Crystal  Space group  Case  Method  Result  experiment
chursinite (Hg$_{3}$AsO$_{4}$)  -  -  r2SCAN+rVV10  volume per atom 17 Å³ per atom  volume = 16.99 Å³/atom (diffraction)
orthorhombic Li$_{3}$CaF$_{5}$  Immm  -  HSE06 hybrid DFT  theoretical smallest direct band-gap energy E$_{g}$,dir 9.72 eV  -
orthorhombic SnReCl$_{8}$  Immm  -  r2SCAN+rVV10  volume per atom 25 Å³ per atom  -
monoclinic RbNaAl$_{2}$H$_{4}$  P2$_{1}$/m  -  r2SCAN meta-GGA  volume per atom 19 Å³ per atom  -
monoclinic CoPt$_{4}$SnSe$_{12}$  C2/m  no spin  r2SCAN+rVV10  formation enthalpy -0.4 eV atom⁻¹  -
orthorhombic Ta$_{9}$Rh$_{2}$B$_{8}$  Immm  -  DFT (PBE)  volume per atom 12 Å³ per atom  -
tetragonal BaAgF$_{4}$  I4/mcm  -  r2SCAN meta-GGA  formation enthalpy -2.8 eV atom⁻¹  -
monoclinic BaPb$_{2}$O$_{3}$  Cm  -  rev-vdW-DF2  formation enthalpy -1.7 eV atom⁻¹  -